First-principles data

[DFT (PBEsol)] Mo2Ru4CuAl (R-3m): volume = 14 Å3/atom
[OFR2] Ta2WAl (P4/mmm): volume = 17 Å3/atom
[r²SCAN+D3(BJ)] MgPSe3 (R-3): volume = 24 Å3/atom [experiment: volume 23.91 Å³/atom (diffraction)]
[HSE06 hybrid DFT] Mg2CdO3 (P2/m): volume = 11 Å3/atom
[DFT (PBEsol)] Sr2Ni2S5O (Amm2): volume = 18 Å3/atom
[r2SCAN meta-GGA] NiGe2 (Fm-3m): volume = 15 Å3/atom
[r2SCAN meta-GGA] Co6PdNi (P3m1): volume = 11 Å3/atom
[r²SCAN+D3(BJ)] Ti4SbN2S (P-6m2): volume = 13 Å3/atom
[DFT (PBEsol)] Zr3Co (Cmcm): volume = 19 Å3/atom [experiment: volume 19.83 Å³/atom (diffraction)]
[DFT (PBEsol)] PdCu5 (Cmmm): volume = 12 Å3/atom
[PET-MAD-S 1.6 (machine-learned potential)] TaTi4Nb4 (Fmm2): volume = 18 Å3/atom
[r2SCAN meta-GGA] CaMg5Se6 (C2/m): volume = 21 Å3/atom